First-principles data

Compound; Symmetry; System; Functional; Remark; Calculated band gap [eV]; observed
BaZn2PtAu; I4mm; -; optB88-vdW; -; 0.00; -
orthorhombic Zn2SrO3; Immm; -; TPSSh; -; 2.27; -
Sr4CdCuP2As2; Pm; -; LDA; -; 0.00; -
tetragonal Al3Rh4Ti; P4/mmm; -; r²SCAN; -; 0.00; -
monoclinic Ga4N3P; Pm; using the Al4N3P cell parameters; r²SCAN; doubtful: the gap is so narrow that the bands may be crossed or inverted; 0.12; -
tetragonal Ag2Zr8InMg; I4/mmm; using the MgInZr8Cu2 cell parameters; r²SCAN+SOC; -; 0.00; -
monoclinic Hf4S5Te3; Pm; +1.6% strain along [100], no Poisson relaxation; LDA; -; 0.00; -
Hf3Zn2CdGa6; C2/m; -; WC; -; 0.00; -
BSiPN4; R3; -; r²SCAN+rVV10; -; 4.80; -
Ba2TiS2Se2; I4/mmm; on the lattice of Ba2HfS2Se2; LDA; -; 0.00; -
tetragonal Ga2ZnSiAs4; I-42m; -; r²SCAN+D4; -; 1.20; -
trigonal Sr2PI; P-3m1; using the Ba2PI cell parameters; LDA; -; 1.19; -
tetragonal In2Au; P4/nmm; -; HSE06; -; 0.00; In2Au (Fm-3m): band gap 0 eV (a metal, no gap)
tetragonal Zn2HgBeS4; I-42m; -; DD-r²SCANH; -; 3.19; -
bridgmanite (MgSiO3); Pnma; -; DD-r²SCANH; -; 9.97; MgSiO3 (enstatite, Pbca): band gap 8.8 eV (300 K, normal-incidence specular reflectance)
monoclinic Mo5Ta; P2/m; -; rVV10; -; 0.00; -
Ag2HgGeS4; I-42m; -; HSE06; -; 1.27; -
HgBe3S2Se2; Pmm2; +0.8% biaxial strain in the (001) plane; evGW0@r²SCAN; -; 2.80; -
orthorhombic AlTa; Immm; -; HSE06; -; 0.00; AlTa (phase not stated): band gap 0 eV (metallic, no gap)
CsKWO2F4; Cm; +3% biaxial strain in the (001) plane; RS-DDH; -; 7.03; -
tetragonal GeS2; I-42d; (001)-plane biaxial strain: -1.5%; HISS; -; 4.30; unstrained GeS2 (amorphous): optical gap 3.15 eV
AgBi3S6; P-1; +0.8% uniaxial strain along [010]; MN12-SX; -; 0.00; -
cubic RhScS; F-43m; -; HSE12; -; 0.55; -
monoclinic Al3Sc3N2O6; C2/m; -; HSE06; -; 4.31; -
monoclinic Ta6O; C2/m; (001)-plane biaxial strain: -2.4%; HSE12s+SOC; -; 0.00; -
In2AlP2As; I-4m2; -; M06-SX; -; 1.83; -
rhombohedral Cu3Rh2; R-3m; (0001)-plane biaxial strain: +1.5%; HSE03; -; 0.00; -
rhombohedral W3Hf2; R-3m; using the Ti2W3 cell parameters; HSE06; -; 0.00; -
monoclinic ScYRb2S4; P2/m; -; r²SCAN; -; 2.34; -
rhombohedral AgCNS; R3m; -; DD-RSH-CAM; -; 4.83; AgCNS (C2/c): band gap 3.4 eV (powder, nanostructure, diffuse reflectance)
rhombohedral PbBaS2; R-3m; -; TASK; -; 3.17; -
cubic AlNiGe; F-43m; -; N12; -; 0.00; -